Calculated properties

According to DFT (PBE), C2SiW (P3m1, No. 156) (uniaxially strained by -1% along [11-20]) has an average DOS within approximately ±0.4 eV of the Fermi level of 0.333 states/eV per atom.
According to DFT (r2SCAN), Al2Ga2InN5 (R3m, No. 160) has a hole effective mass (harmonic mean over directions) of 0.673 m0.
At the DFT (PBEsol) level, Al2AsIn2Sb3 (Imm2, No. 44) shows an average DOS within approximately ±0.2 eV of the Fermi level of 0.477 states/eV per atom.
At the DFT (PBEsol) level, Ag3As (trisilver arsenide) (P6_3/mmc, No. 194) shows a mean atomic volume of 18 Å³/atom.
According to DFT (PBEsol), Hf2NbO8V (Cmm2, No. 35) has a distance from O to its farthest first-shell neighbor of 2.111 Å.
According to PBE+D3(BJ), GaTe (P63/mmc) (on the lattice of GaSe) has a lowest zone-centre optic mode frequency (negative when imaginary) of 34.29 1/cm.
At the DFT (PBE) level, omeiite (As2Os) (Pnnm, No. 58) shows a modulus of rigidity (Hill average) of 119.8 GPa and a VRH-averaged elastic modulus E of 289.6 GPa.
According to SevenNet-l3i5 (machine-learned potential), CHfOTi (R3m, No. 160) has a mean atomic volume of 12 Å³/atom.
According to DFT (PBEsol), Ge3PdPt3Si (Pm, No. 6) ((010) in-plane biaxial strain of +1.6%) has a lattice constant a of 5.784 Å, a unit-cell edge length b of 3.572 Å, a c of 6.193 Å, a ρ_calc of 12.17 g/cm³, an avg. NN distance rNN of 2.482 Å and a minimum distance from Pd to its nearest neighbors of 2.494 Å.
In experiments on unstrained RuSiZr (P-62m), the volume is 15.78 Å³/atom (diffraction). At the DFT (PBE) level, RuSiZr (P-62m, No. 189) ((0001) in-plane biaxial strain of -3%) shows a mean atomic volume of 16 Å³/atom.
At the DFT (r2SCAN) level, WRu2 (Fd-3m) shows an average DOS within approximately ±0.2 eV of the Fermi level of 1.226 states/eV per atom.
At the DFT (r2SCAN) level, a sheet of PtSe2 (platinum(IV) selenide) shows a VBM depth below vacuum of 6.0 eV.
According to rev-vdW-DF2, GeBi2Sb2Te7 (P3m1) (-1.5% biaxial strain in the (0001) plane) has an effective mass of electrons of 0.11 m0.
According to DFT (PBEsol), B4Fe3Ni (Imm2, No. 44) ((010) in-plane biaxial strain of -1.2%) has a net magnetic moment μ of 0.4 μB/atom.
According to HSE03, BrPRu (P-6m2, No. 187) has a net magnetic moment μ of 0.6 μB/atom.
According to optB88-vdW, CCrNTi (R3m, No. 160) ((0001) in-plane biaxial strain of -3%) (remark: doubtful) has a maximum spin magnetic moment on a single atom of 0.951 μ_B.
According to DFT (LDA), a sheet of BP (boron monophosphide) (remark: without LO-TO splitting) has a highest phonon wavenumber at q = 0 (without LO–TO splitting) of 991 1/cm.
At the GW (G₀W₀@PBE) level, AsIn2P (P-4m2, No. 115) (under 0.5 GPa) shows a computed Eg^dir of 0.663 eV.
In experiments on unstrained Sb2S3 (Pnma), the volume is 24.25 Å³/atom (diffraction). At the PBE+D3(BJ) level, Sb2S3 (diantimony trisulfide) (C2/m, No. 12) ((001) in-plane biaxial strain of -1.5%) shows a mean atomic volume of 24 Å³/atom.
At the PBE+D3(BJ) level, CsPbClBr2 (P4/mmm) (remark: without LO-TO splitting) shows a highest phonon wavenumber at q = 0 (without LO–TO splitting) of 159 1/cm.
In the lab, C (diamond, Fd-3m) shows a smallest direct gap of 7.3 eV (Γ25'v to Γ15c). According to DFT (PBEsol), C (R-3) has a computed Eg^dir of 4.696 eV.
According to DFT (r2SCAN), HfO4Sn (R-3m, No. 166) (remark: doubtful: it includes the strain energy of another functional's geometry) has an E_f of -2.6 eV atom⁻¹.
According to MACE-MPA-0 (machine-learned potential), BaMgO8Pt6 (Pm-3, No. 200) has a bulk modulus K of 179 GPa.
At the rev-vdW-DF2 level, 1T-platinum ditelluride (remark: without LO-TO splitting) shows a highest phonon wavenumber at q = 0 (without LO–TO splitting) of 164 1/cm.